crystal  symmetry  case  functional  theoretical bandgap [eV]  measured
CrPtF6  P-1  FM  HISS  4.2  -
Hf3PtSe8  P-3m1  biaxially strained by -3% in the (0001) plane  DFT-LDA  0.0  -
BeZnSi2As4  I-42m  -  r²SCAN  0.8  -
RbMgInTe2  Cmme  lattice fixed to that of RbMgAuTe2  HSE  0.0  -
Ti2Mo8AlNi  P-1  P = 3 GPa  HISS  0.0  -
Nb4W2Ta3  P-3m1  lattice fixed to that of Nb4W2Mo3  BEEF-vdW  0.0  -
B2 RuAl  -  -  HSE  0.0  band gap = 0 eV (metallic, no gap)
ordered ScTe0.75Se0.25  Cmmm  +2.4% strain applied along the [100] axis  DFT-LDA  0.0  -